{"formula": "SrPt4As6", "sg": "C2/c", "xc": "r²SCAN", "atomic volume [Å^3/atom]": 19.8}
{"formula": "InBi", "sg": "P4/nmm", "case": "-3.6% biaxial strain in the (100) plane", "xc": "PBEsol", "atomic volume [Å^3/atom]": 28.5, "experimental value": "unstrained InBi (P4/nmm): volume = 29.88 Å³/atom (diffraction)"}
{"formula": "Mg4S2I3Br", "sg": "Cm", "case": "constrained to the Mg4Se2I3Br lattice", "xc": "r2SCAN+D3(BJ)-ATM", "hole effective mass (harmonic mean over directions) [m_e]": 0.627}
{"formula": "CoIrRu4", "sg": "P3m1", "xc": "vdW-DF2", "DOS within ~0.2 eV of EF [states/eV per atom]": 0.913, "spin polarization ratio near the Fermi energy [%]": -3.17, "largest atomic spin magnetic moment [μB]": 1.263}
{"formula": "alpha-perfluoromethane", "case": "pressure: 4 GPa", "xc": "LDA", "atomic volume [Å^3/atom]": 9.5, "experimental value": "CF4 (C2/c) at ambient pressure: volume = 13.28 Å³/atom (diffraction)"}
{"formula": "Re2SSeTe2", "sg": "P3m1", "xc": "LDA", "DOS within ~0.4 eV of EF [states/eV per atom]": 0.851}
{"formula": "Sc4CSeS2", "sg": "Cmmm", "xc": "PBEsol", "DOS within ~0.4 eV of EF [states/eV per atom]": 0.320}
{"formula": "Cd2SnSe3S", "sg": "Cm", "case": "Cm order with 50% unlike pairs", "xc": "PET-OMAD-S (machine-learned potential)", "ΔEf [eV/atom]": -0.42}
{"formula": "FePd4Au", "sg": "Pmmm", "case": "spins parallel", "xc": "HSE06", "calculated bandgap [eV]": 0.00}
{"formula": "NiPdScLi", "sg": "F-43m", "case": "constrained to the MgScPdNi lattice", "xc": "PBEsol", "mean nearest-neighbour distance [angstrom]": 2.724, "average distance from the Li site to its 8 nearest neighbors [angstrom]": 2.724}
{"formula": "Mg7Se5Te2", "sg": "R3m", "xc": "PBEsol", "calculated minimum direct energy gap [eV]": 1.489}
{"formula": "magnesium metagermanate", "sg": "P2_1/m", "case": "pressure: 3 GPa", "xc": "HSE06+D3", "cell parameter a [angstrom]": 5.507, "length of lattice vector b [angstrom]": 2.954, "length of lattice vector c [angstrom]": 7.151, "calculated density [g/cc]": 4.193, "mean nearest-neighbour distance [angstrom]": 1.777, "shortest O–neighbor distance in the first coordination shell [angstrom]": 1.709, "experimental value": "MgGeO3 (ilmenite, R-3) at ambient pressure: density = 4.97 g/cm³"}
{"formula": "Nb5TaP6", "sg": "Amm2", "case": "-2% (100) biaxial strain", "xc": "PBEsol", "atomic volume [Å^3/atom]": 15.2}
{"formula": "SnKAs", "sg": "P6_3mc", "case": "(10-10) plane strained biaxially by +2%, remaining dimensions unchanged", "xc": "HSE06@PBE", "calculated bandgap [eV]": 0.57, "experimental value": "unstrained SnKAs (P63mc): optical gap = 0.65 eV (from a Tauc plot for an indirect gap, at an unstated temperature, by diffuse reflectance)"}
{"formula": "Cu3AlPt2TaTi", "sg": "Pmm2", "case": "-1% (001) biaxial strain", "xc": "r²SCAN", "cell parameter a [angstrom]": 3.821, "length of lattice vector b [angstrom]": 3.867, "length of lattice vector c [angstrom]": 7.687, "calculated density [g/cc]": 12.23, "mean nearest-neighbour distance [angstrom]": 2.595, "shortest Al–neighbor distance in the first coordination shell [angstrom]": 2.582}
{"formula": "ZnSnSSe", "sg": "R3m", "xc": "PBEsol", "hole effective mass (harmonic mean over directions) [m_e]": 0.524}